Calculated properties

At the r2SCAN level, BaCr5Fe3 [C2/m] shows a cell volume per atom of 17.4 A^3/atom.

At the r2SCAN level, Cu2Zr2O5 [P-1] shows a cell volume per atom of 14.8 A^3/atom.

At the r²SCAN+U+rVV10 level, Ni2SnO5 [C2/m] shows a cell volume per atom of 11.3 A^3/atom.

According to r2SCAN, HgSiSF6 [P-1] (no spin) has a cell volume per atom of 13.7 A^3/atom.

According to r2SCAN, ZnHfO3 [Pc] has a cell volume per atom of 11.3 A^3/atom.

According to r2SCAN, Ga3ZrO6 [R-3m] has a cell volume per atom of 12.7 A^3/atom.

At the r2SCAN level, ReMnGe2 [P21] shows a cell volume per atom of 14.5 A^3/atom.

At the r²SCAN+rVV10 level, CaGaAlSe4 [P4/nbm] shows a cell volume per atom of 24.7 A^3/atom.

According to r2SCAN, LiAg2VO4 [P42/mcm] has a cell volume per atom of 13.3 A^3/atom.

According to r2SCAN, NaCaAs [P-62m] has a cell volume per atom of 24.2 A^3/atom.

According to r2SCAN, SrAgAl [Cmcm] has a cell volume per atom of 24.6 A^3/atom.

According to r²SCAN+rVV10, NbCO4 [P21/c] has a cell volume per atom of 13.1 A^3/atom.

At the r²SCAN+U level, TiSi2O5 [P-1] shows a cell volume per atom of 12.8 A^3/atom.

At the r2SCAN level, Co3B2 [Pnma] shows a cell volume per atom of 8.6 A^3/atom.

At the r²SCAN+rVV10 level, Y3CuAs2O2 [P-6m2] shows a cell volume per atom of 18.0 A^3/atom.

According to HSE06, Na2Se2O7 [Pnma] has a cell volume per atom of 17.2 A^3/atom.

At the r2SCAN level, δ-YH2 shows a cell volume per atom of 11.7 A^3/atom. In experiments on it, the volume is 12.02 Å³/atom (diffraction).

According to r²SCAN+U, Mg2Pd3Ti2O12 [P-1] has a cell volume per atom of 11.1 A^3/atom.

According to r2SCAN, VRh2Pt [P4/mmm] has a cell volume per atom of 13.8 A^3/atom.

At the r2SCAN level, HfCrSn2 [Immm] shows a cell volume per atom of 20.5 A^3/atom.

At the r²SCAN+rVV10 level, α-TeO2 [P41212] shows a cell volume per atom of 14.6 A^3/atom. In the lab, it shows a volume of 14.66 Å³/atom (diffraction).

According to r2SCAN, Th2TcCo3 [C2/m] has a cell volume per atom of 17.3 A^3/atom.

At the r²SCAN+rVV10 level, Ti2VTeSe4 [P-1] shows a cell volume per atom of 21.5 A^3/atom.

According to r2SCAN, Mn5C2 [C2/c] has a cell volume per atom of 10.3 A^3/atom. When it is measured, the volume is 9.66 Å³/atom (298 K, diffraction).